Simulation summary

At the PET-OMat-S (machine-learned potential) level, InTe (space group #225) (P = 1.5 GPa) shows an average volume per atom of 30.2 A^3/atom. When InTe (Fm-3m) at ambient pressure is measured, the volume is 29.22 Å³/atom (diffraction).
At the PET-OMat-S (machine-learned potential) level, ScFe₅Sn₂C₂ (space group #139) (remark: not the ground state) shows an elastic constant C44 of 35.02 GPa.
According to CHGNet 0.3.0 (machine-learned potential), a sheet of GaS (-1.5% biaxial strain in its plane) has an elastic strain energy of 2.696 meV atom⁻¹ and an average in-plane stress (tensile positive) of -1.140 N/m.
At the PET-OMat-S (machine-learned potential) level, Ti₄HCl (space group #10) shows a lowest optical phonon frequency at Γ (imaginary shown as negative) of -378.2 cm⁻¹.
At the SevenNet-0+D3(BJ) (machine-learned potential) level, Al2AsBi (space group P-4m2) (remark: without LO-TO splitting) shows a maximum zone-center phonon frequency (no LO-TO splitting) of 305 cm⁻¹.
At the PBEsol level, Pt₂Cu₃Al₃ (space group #187) (remark: doubtful: it includes the strain energy of another functional's geometry) shows a formation energy of -0.44 eV atom⁻¹.
At the PBEsol level, natrite (Na₂CO₃) (under biaxial strain of -1% in the (010) plane) shows an average volume per atom of 11.3 A^3/atom. Measurements on unstrained Na2CO3 (C2/m) find a volume of 11.39 Å³/atom (110 K, diffraction).
According to PBEsol, Sc3In2Al3N8 (space group C2/m) (+2.25% shear strain between [100] and [010]) has an average nearest-neighbour interatomic distance of 2.106 Å, a min. N–1NN distance of 2.021 Å and a longest N bond length in the first coordination shell of 2.366 Å.
According to SevenNet-0 (machine-learned potential), LuZnSn (space group #46) (remark: doubtful: it relaxed to a cell whose proportions differ from the given one's by over 8%) has a bulk modulus of 64 GPa.
According to PBEsol, TiSnSi₂O₈ (space group #143) (P = 4 GPa) has an average volume per atom of 17.1 A^3/atom.
At the PET-OMat-S (machine-learned potential) level, Sr₂HfNbO₆ (space group #123) (P = 5 GPa) shows an average volume per atom of 13.5 A^3/atom.
According to PET-OMat-S (machine-learned potential), Cr₃Ga (space group #223) has an average volume per atom of 12.1 A^3/atom. When it is measured, the volume is 12.58 Å³/atom (diffraction).
At the r2SCAN level, In3Al2As5 (space group R3m) shows a formation energy of -0.46 eV atom⁻¹.
At the PET-MAD-S 1.6 (machine-learned potential) level, Pb₃ZnS₄ (space group #166) shows an elastic constant C11 of 63.91 GPa, an elastic constant C12 of 72.71 GPa, an elastic constant C13 of 50.71 GPa, an elastic constant C33 of 105.2 GPa and an elastic constant C44 of 27.39 GPa.
According to PBEsol, SnGe₉Si₂ (space group #156) (under biaxial strain of +1.2% in the (0001) plane) has a cell parameter a of 4.069 Å, a lattice constant c of 19.85 Å, a crystal density of 4.835 g/cc, an average nearest-neighbour interatomic distance of 2.464 Å, a min. Ge–1NN distance of 2.427 Å and a longest Ge bond length in the first coordination shell of 2.645 Å.
According to HSE06, GaSc₃O₆ (space group #148) (P = 6 GPa) has a calculated band-gap energy of 6.12 eV.
At the PBE level, Zn₂Cd₂SeTe₃ (space group #160) shows a calculated band-gap energy of 0.46 eV.
According to PBEsol, HfMnPb2Si2 (space group C2/m) has a crystal density of 9.732 g/cc, an average nearest-neighbour interatomic distance of 2.702 Å, a cell parameter a of 9.232 Å, a unit cell dimension b of 3.643 Å, a lattice constant c of 7.457 Å and a cell angle beta (conventional cell) of 106.7 °.
According to PBEsol, Lu₂InGaO₆ (space group #187) has a crystal density of 8.300 g/cc, an average nearest-neighbour interatomic distance of 2.044 Å, a cell parameter a of 3.513 Å, a lattice constant c of 11.81 Å and a Lu-site bond length averaged over the 6 nearest neighbours of 2.237 Å.
At the PBEsol level, NaNiO₂ (space group #63) ((110)-layered antiferromagnetic order) shows an average volume per atom of 9.8 A^3/atom. In experiments on NaNiO2 (C2/m), the volume is 9.98 Å³/atom (diffraction).
According to PBE+D3(BJ), Cu₂O (space group #166) has a calculated minimum direct energy gap of 1.174 eV. In the lab, Cu2O (cubic, Pn-3m) shows a band gap of 2.17 eV (298 K).
At the r2SCAN level, CaSnS₂ (space group #65) shows a formation energy of -1.44 eV atom⁻¹.
At the PBE level, LaNi₅Sn (space group #194) shows an average volume per atom of 15.0 A^3/atom.
According to r2SCAN+D4, high quartz (SiO₂) (under biaxial strain of -1% in the (112̄0) plane) has an average volume per atom of 13.5 A^3/atom. In the lab, unstrained SiO2 (P6222) shows a volume of 13.23 Å³/atom (diffraction).